At the r2SCAN level, Sr5Ga2N4 [Cmce] shows an energy above hull of 26 meV/atom, a cohesive energy of 3.81 eV/atom, a states at Fermi level of 0.10 per eV per atom, an unenhanced Sommerfeld coefficient of 2.6 mJ/(mol K²) and a density of 4.53 g/cm³.
At the r2SCAN level, Ti3Mn2RuSi3 [Amm2, no. 38] shows an energy above hull of 30 meV/atom, a states at Fermi level of 0.48 per eV per atom and an unenhanced Sommerfeld coefficient of 10.08 mJ/(mol K²).
According to r2SCAN, Mg2Ir3Ga2 [R-3m, no. 166] has an energy above hull of 98 meV/atom.
According to r2SCAN+rVV10, Ba8SbP4 [F-43m, no. 216] has an energy above hull of 133 meV/atom, a cohesive energy of 3.79 eV/atom and a formation energy with spin-orbit coupling of -1.112 eV/atom.
According to r2SCAN+rVV10, Y7BBr12 [R-3, no. 148] has an energy above hull of 0.0 meV/atom, a cohesive energy of 4.57 eV/atom, a states at Fermi level of 0.12 per eV per atom, an unenhanced Sommerfeld coefficient of 5.8 mJ/(mol K²) and a density of 4.62 g/cm³.
According to r2SCAN, Mn3Cu4Ge2 [P-62m, no. 189] has an energy above hull of 56 meV/atom.
When Zr4Pd2O (Fd-3m) is measured, the Sommerfeld coefficient is 32.48 mJ/(mol K²) (from the heat capacity, on a polycrystal). At the r2SCAN level, Zr4Pd2O [Fd-3m, no. 227] shows an energy above hull of 2 meV/atom, a states at Fermi level of 0.65 per eV per atom and an unenhanced Sommerfeld coefficient of 10.71 mJ/(mol K²).
According to r2SCAN+rVV10, Cu2NpI6 [C2/m, no. 12] has an energy above hull of 64 meV/atom.
According to r2SCAN, In7Ga5 [Pmm2, no. 25] has an energy above hull of 96 meV/atom.
At the r2SCAN level, PdIn8Sn2 [C2/m, no. 12] shows an energy above hull of 64 meV/atom.
According to r2SCAN, HfCoIn5 [P4/mmm, no. 123] has an energy above hull of 87 meV/atom.
According to r2SCAN, RbNaBiF6 [P-31c] has an energy above hull of 72 meV/atom, a cohesive energy of 3.63 eV/atom, a density of 3.96 g/cm³ and a formation energy with spin-orbit coupling of -2.526 eV/atom.